Q: What does RPBE ΔSCF on r2SCAN+rVV10 geometries give for a Si atom (bonded to N and 3 C) of intact adsorbed SiMe3(NMe2) on bare cubic TaN(100), distorted (coverage 0.65 per nm²) (remark: not checked against measurements; the thin slab distorts; the surface is metastable, as it has a lower form; the slab is probably too thin, so it may be 0.4 eV off; at best metastable, as a reacted form is lower; the hole is probably overscreened in this small cell)?
A: The core-level Si 2p3/2 binding-energy shift (relative to Si bonded to N and 3 C in gaseous SiMe3(NMe2), after adding the adsorbate-free surface's work function) is -0.23 eV.

Q: What does PBEsol on HSE06 geometries give for the N(O)-V(O) associate in IGZO (P2/m, No. 10) (Ga and Zn ordered in rows, charge 0, spin 1/2, on the O site with 2 Ga and 2 Zn at a mean 1.99 Å and the O site with 2 Ga and 2 Zn at a mean 2.03 Å, about C1 symmetry, nucleus: In with 6 O at 2.16 to 2.24 Å, 4.85 Å from the atom with the most spin) (remark: this charge is never the stable one; the isotropic part lacks core polarization)?
A: The Fermi contact hyperfine parameter a of ¹¹⁵In is 78.0 MHz and the ¹¹⁵In dipolar hyperfine coupling T (A∥ = A_iso + 2T) is 0.50 MHz.

Task: estimate the PBE0-D3(BJ)/SMD//B3LYP-D4 with no outer waters result for the aqueous conversion of [In(C6H8N3O2)(H2O)3]²⁺ (octahedral, singlet, ligand bound by 1 amine N, 1 carboxyl O and 1 ring N, protonated at ring N) to [In(C6H10N3O2)(OH)2(H2O)3]²⁺ (octahedral, singlet, ligand bound by 1 carboxyl O, protonated at amine N and ring N ×2) (balanced by liquid water; ligand, in any protonation state: L-histidinate) (remark: not checked against measurements).
Answer: standard Gibbs energy change at 25 °C 23.8 kJ/mol

Task: estimate the HSE06 on r2SCAN geometries result for an In atom (bonded to 5 O; 3.11 Å from the defect) at interstitial H (charge -1; as H on metal; nearest metals In at 1.8 Å, In at 2.6 Å, In at 2.7 Å, In at 3.0 Å and In at 3.1 Å) in indium zinc oxide (amorphous, 5 In per 1 Zn) (remark: such values missed their lab check, which had only other elements; a learned potential made the glass; usually not the lowest form at this charge).
Answer: ¹¹⁵In NMR quadrupolar coupling parameter C_Q -283 MHz

Q: What does ωB97M-V//ωB97X-D3(BJ) give for the polar dissociation of an isolated CF3CHO molecule to CF3CO⁺ and H⁻ by electron impact (parent molecule: trifluoroacetaldehyde) (remark: not checked against measurements)?
A: The thermochemical reaction threshold ΔE(0 K) is 11.68 eV.

Task: estimate the r2SCAN+rVV10 result for polar Pca2₁ ZrO2 with cation-site fractions of 3.12% Al and 3.12% Ta (zero stress, single Zr30AlTaO64 SQS, lowest-energy unconstrained switching path found, 32 f.u. reversed).
Answer: V_TS per cation 33.78 Å3 and computed band gap E_g (at the transition state) 4.39 eV

Task: estimate the PBEsol ΔSCF on r2SCAN+rVV10 geometries result for a surface Si atom (bonded to 3 Si, and to C of the adsorbate; 0.5 Å below the adsorbate-free surface's top heavy atom) beside reacted W(CO)6 (split into C5O5W (on Si) and CO (on Si)) on bare Si(100), with buckled dimers (p(2×2)) (coverage 0.85 per nm²) (remark: its lab check passed, but had no case like this; other products may be lower).
Answer: Si 2p3/2 binding energy (referenced to the vacuum level of the adsorbate-free surface, calibrated to one measured line) 105.27 eV and ΔBE(Si 2p3/2) vs. the substrate peak 0.93 eV

Task: estimate the LAK on r2SCAN geometries result for an O atom (bonded to 2 Ga and 1 Zn; 2.91 Å from the defect) at an O vacancy holding one H (charge -1; as H on metal; the missing O was bonded to 1 Ga and 3 Zn; nearest metals Zn at 1.7 Å, Zn at 1.8 Å, Zn at 2.3 Å, Ga at 2.8 Å and In at 3.5 Å) in amorphous 1:2:1 indium-gallium-zinc oxide (remark: such values missed their lab check; a learned potential made the glass; metals trap two of the electrons, and in HSE06 such forms are almost never as stable as charge +1).
Answer: C_Q(¹⁷O) 4.76 MHz

Q: What does PBE0-D4//rev-vdW-DF2 give for solid In(C15H27P2) (C15H27P2 has SMILES CC(C)(C)c1pc(C(C)(C)C)c(C(C)(C)C)[p-]1) (molecular crystal, SG P-1, 2 f.u./primitive cell, disordered structure treated as ordered) (remark: the same calculation in rev-vdW-DF2 missed its lab check on differences between like compounds)?
A: The sublimation energy at 0 K without ZPE is 118.0 kJ/mol, the enthalpy of sublimation at 298 K, estimated as the static sublimation energy minus 2RT is 113.0 kJ/mol and the static sublimation energy (D4 dispersion term only) is 131.0 kJ/mol.

Task: estimate the RPBE//rev-vdW-DF2 result for a (201) slab of iridium monosilicide (Pnma, No. 62) (outer planes as cut: Si/Ir/IrSi/IrSi at depths of 0.0/0.4/0.6/1.6 Å, axes: 5.6 × 3.3 × 6.3 Å) (remark: not checked against measurements).
Answer: workfunction 4.64 eV
In experiments on IrSi (Pnma), the work function is 5.08 eV (photoemission in UHV).

Task: estimate the r2SCAN+rVV10 result for Al/Ta co-doped orthorhombic Pbcn HfO2 with 12.5% Al and 12.5% Ta on the cation sites (zero stress, one Hf24Al4Ta4O64 special quasirandom structure (SQS)).
Answer: cell volume per cation 34.88 Å3

Q: What does CCSD(T)//ωB97X-D3(BJ) give for the gas-phase dissociative ionization e⁻ + InCl3(AsH3) → InCl3⁺ + AsH3 + 2 e⁻ (remark: not checked against measurements)?
A: The thermochemical reaction threshold ΔE(0 K) is 11.68 eV.

Q: What does rev-vdW-DF2 give for the surface reaction CH2CHCHCH2O(ads) + O(ads) → CH2CHCHCHO(ads) + OH(ads) on Ir(211) (remark: not checked against measurements)?
A: The reaction energy with each species adsorbed separately is -0.38 eV.

Q: What does HSE06 (partly with r2SCAN force constants) + T-matrix and Boltzmann transport give for Nb on Si's site in β-Si3N4 (P63/m) (charge +1, no free-carrier scattering, 1e20 defects/cm³, averaged over directions) (remark: the same calculation in r2SCAN missed its lab check on dopants that give free carriers; the defect's scattering is probably a little low; may not be converged in the phonon mesh; this method makes the pure crystal's conductivity far too high)?
A: The phonon thermal conductivity at 300 K with mean free paths limited to 20 nm by boundary scattering is 17.7 W/mK, the phonon thermal conductivity at 300 K with mean free paths limited to 100 nm by boundary scattering is 31.8 W/mK and the phonon thermal conductivity at 300 K with mean free paths limited to 1000 nm by boundary scattering is 49.3 W/mK.

Q: What does HSE06 on r2SCAN+rVV10 geometries give for Ca-doped, O-deficient tetragonal ZrO2 (P42/nmc) with Ca on 3.12% of cation sites and compensating vacancies on 1.56% of O sites (zero stress, one Zr31CaO63 special quasirandom structure (SQS)) (remark: the same calculation in r2SCAN+rVV10 missed its lab check)?
A: The ΔE vs. Pca2_1 is 19.9 meV per formula unit.

Q: What does LDA on PBEsol geometries give for random substitution of silicon by nickel in dinickel silicide (Pnma, No. 62) (3.1 defects per 100 lattice sites, i.e. 9% of the Si sublattice)?
A: The Fermi-level DOS per atom is 0.43 states/(eV atom).